Within DFT (LDA), SrO in #225 (at the lattice parameters of BaO) is found to have a calculated smallest direct gap of 2.661 eV. When unstrained SrO (phase not stated) is measured, the smallest direct gap is 5.79 eV (2 K, at X). Within DFT-r2SCAN, InCuNiCo in #216 (remark: doubtful) is found to have a density of states within about 0.2 eV of the Fermi level of 1.010 states/eV per atom. Within revPBE, V2HfSi in Fm-3m (remark: doubtful) is found to have a density of states within about 0.2 eV of the Fermi level of 0.957 states/eV per atom and a mean Fermi velocity of 1.917 10⁵ m/s. TiTaBa₂O₆ in #225 was studied in DFT-PBEsol, where its density of states within about 0.2 eV of the Fermi level equals 0.218 states/eV per atom, its shear modulus (Hill average) equals 106.9 GPa, its Young's modulus (Hill average) equals 267.6 GPa, its elastic constant C11 equals 328.6 GPa, its elastic constant C12 equals 105.4 GPa and its elastic constant C44 equals 103.8 GPa. An atomically thin sheet of GeSb₂S₄ was studied in DFT-HSE06 (remark: doubtful), where its electron affinity equals 4.75 eV. NbTi₂HfN₄ in #25 (at p = 1.5 GPa) was studied in DFT-PBEsol, where its volume equals 10.2 Å³/atom. Within mBJ, In5GaN6 in Pm is found to have a calculated band gap of 0.71 eV. Within r²SCAN+rVV10, Al₂NI in #187 is found to have a volume of 20.7 Å³/atom. MgCdF4 in Cmmm (+3% biaxial strain in the (010) plane) was studied in DFT (LDA), where its calculated band gap equals 3.77 eV. Within DFT-PBEsol, KTlCr2F6 in Fm-3m (+2% biaxial strain in the (001) plane) is found to have a net magnetic moment of 0.80 μB/atom. rock-salt ZrN in Fm-3m was studied in DFT-PBE, where its density equals 7.199 g/cm³ and its lattice constant a equals 4.596 Å. In experiments on it, the density is 7290 kg/m³ (theoretical pore-free density) and a = 4.567 Å (NaCl type). Within PET-OMat-S (machine-learned potential), NbAs in #109 ((100)-plane biaxial strain: -1.5%) is found to have an energy relative to the unstrained cell of 5.729 meV/atom and a mean in-plane stress, positive in tension of -3.466 GPa. Within DFT-PBEsol, PbGe9 in Imm2 is found to have a formation energy of 0.08 eV/atom. ilmenite-type MnGeO₃ in #148 (ε = +2% along [0001], all other strain components zero) was studied in DFT-PBEsol, where its net magnetic moment equals 0.00 μB/atom. Within DFT-PBEsol, SnGe₂S₂O₄ in #1 is found to have a volume of 17.6 Å³/atom. AgRbCl₂ in #164 was studied in DFT-PBEsol, where its mean electron effective mass equals 0.35 m_e. MnOTe in Imm2 was studied in DFT-PBEsol, where its formation energy equals -0.85 eV/atom. Within DFT (LDA), Ca₂K₂AsP in #99 is found to have a bulk modulus of 26 GPa. Within DFT-PBEsol, PbCl₂ in #136 is found to have a volume of 32.7 Å³/atom. As measured, PbCl2 (Pnma) has a volume of 25.91 Å³/atom (diffraction). CuO in P63mc was studied in DFT (LDA), where its calculated band gap equals 0.00 eV. Within DFT-PBE, ScNaF₄ in #166 (remark: without LO-TO splitting) is found to have a highest zone-center phonon frequency of 466 cm-1. YOH in #70 was studied in DFT-HSE06, where its calculated smallest direct gap equals 3.712 eV. Within r²SCAN+D3(BJ), P₄S₅ in #11 (uniaxially strained by -0.75% along [001]) is found to have a lattice constant a of 6.349 Å, a lattice constant b of 10.88 Å, a lattice constant c of 6.548 Å, a density of 2.313 g/cm³, a mean distance to the nearest neighbour of 2.107 Å and a shortest distance from S to its first shell of neighbours of 2.101 Å. In the lab, unstrained P4S5 (β, P21/m) shows a density of 2.26 g/cm³ (single crystal, X-ray density, X-ray diffraction). Pd₂Ge in #62 was studied in PW91 (remark: doubtful: it includes the strain energy of another functional's geometry), where its formation energy equals -0.47 eV/atom.